{"compound": "CsO₄Br", "space_group": "No. 141", "method": "SCAN", "calculated widest gap near the Fermi level [eV]": 4.196, "calculated gap between filled and empty levels [eV]": 4.196}
{"compound": "titanite-type CaGe₂O₅", "space_group": "No. 15", "system": "Pt(Ca) center, sublattice concentration 1/4", "method": "HSE12", "calculated widest gap near the Fermi level [eV]": 3.146, "calculated gap between filled and empty levels [eV]": 3.146}
{"compound": "Sn₆SiO₈", "space_group": "No. 119", "system": "Ga(Sn) center, sublattice concentration 1/12", "method": "hybrid DFT (HSE06)", "calculated widest gap near the Fermi level [eV]": 1.071, "calculated gap between filled and empty levels [eV]": 1.071, "net spin moment of the cell [μB]": 1, "largest spin moment on one atom [μB]": 0.152}
{"compound": "rutile SnO2", "space_group": "P42/mnm", "method": "r²SCAN+D3(BJ)-ATM", "calculated widest gap near the Fermi level [eV]": 1.824, "calculated gap between filled and empty levels [eV]": 1.824, "experiment": "band gap = 3.59 eV"}
{"compound": "InAl2Sb3", "space_group": "Pm", "method": "DFT (r2SCAN)", "calculated widest gap near the Fermi level [eV]": 1.201, "calculated gap between filled and empty levels [eV]": 1.201}
{"compound": "Ga₃Al₃P₂As₄", "space_group": "No. 25", "system": "Sn(Ga) center (next to 3 As and 1 P), sublattice concentration 1/6", "method": "vdW-DF-cx", "calculated widest gap near the Fermi level [eV]": 1.042, "calculated gap between filled and empty levels [eV]": 0.000}
{"compound": "Ga₃Al₂B₃P₈", "space_group": "No. 16", "system": "Sn(Ga) center (site 2 of 2), sublattice concentration 1/6", "method": "DFT-LDA", "calculated widest gap near the Fermi level [eV]": 0.721, "calculated gap between filled and empty levels [eV]": 0.000}
{"compound": "powellite (CaMoO₄)", "method": "DD-r²SCANH", "calculated widest gap near the Fermi level [eV]": 6.020, "calculated gap between filled and empty levels [eV]": 6.020, "experiment": "band gap = 4.5 eV (tetragonal scheelite, single crystal, optical absorption)"}
{"compound": "Mg₂TiO₄", "space_group": "No. 55", "method": "r²SCAN0", "calculated widest gap near the Fermi level [eV]": 5.329, "calculated gap between filled and empty levels [eV]": 5.329}
{"compound": "InSiTe₃", "space_group": "No. 162", "system": "Re(Si) center, 16.7% Re doping", "method": "TPSSh", "remark": "doubtful: the k-mesh, or the interpolation on it, may be too coarse", "calculated widest gap near the Fermi level [eV]": 0.386, "calculated gap between filled and empty levels [eV]": 0.386}
{"compound": "Al₆N₂P₃As", "space_group": "No. 8", "system": "Liᵢ⁰ center, 36-atom supercell", "method": "hybrid DFT (HSE06)", "calculated widest gap near the Fermi level [eV]": 1.173, "calculated gap between filled and empty levels [eV]": 0.000}
{"compound": "β-GaSe", "space_group": "P63/mmc", "method": "HSE06+D3(BJ)", "calculated widest gap near the Fermi level [eV]": 1.894, "calculated gap between filled and empty levels [eV]": 1.894, "experiment": "band gap = 2.04 eV (hexagonal)"}